Simulation summary

F4HfORb2 (P4/mmm) by r2SCAN → volume 20.2 Å³ per atom
CuH5O6Pb (P1) by r2SCAN+rVV10 → volume 8.6 Å³ per atom
Li5Rh6Ru4Si5 (I4/mmm) by r2SCAN → volume 11.9 Å³ per atom
Ba2O3Zn (Cmcm) by r2SCAN → volume 16.8 Å³ per atom [measured: Ba2O3Zn (C2/c): volume = 17.36 Å³/atom (diffraction)]
Mn2TaAs2F3 (C2) by r2SCAN+rVV10 → volume 17.6 Å³ per atom
BaLaO6RbW (F-43m) by r2SCAN → volume 16.0 Å³ per atom
SrIBr (Pnma) by r2SCAN+rVV10 → volume 33.0 Å³ per atom
CEu2In (P4/mmm) by r2SCAN → volume 26.9 Å³ per atom
B6O23Si7 (R3) by r2SCAN → volume 14.2 Å³ per atom
Eu2O12S3 (C2) by r2SCAN → volume 18.2 Å³ per atom
Ca2Co2O5 (Pnma) by r2SCAN+U → volume 11.9 Å³ per atom [measured: Ca2Co2O5 (Pbcm): volume = 11.94 Å³/atom (100 K, diffraction)]
BiO6Ra2Ta (R-3) by HSE06 → volume 16.2 Å³ per atom
BFe3Ge2 (P6/mmm) by r2SCAN → volume 12.8 Å³ per atom
Mo2MnBe3 (P63/mmc) by r2SCAN → volume 11.3 Å³ per atom
Cs2La2O10Ti3 (I4/mmm) by r2SCAN → volume 14.6 Å³ per atom
Ge2HfTa2Yb (P4mm) by r2SCAN → volume 19.5 Å³ per atom